Benchmark for pyrite-type CdSe2

### Lattice constant a
| source | value | notes |
|---|---|---|
| DFT (PBE) | 6.747 Å | calculated |
| DFT (r2SCAN) | 6.682 Å | calculated |
| DFT (PBEsol) | 6.612 Å | calculated |
| expt. | 6.615 Å | - |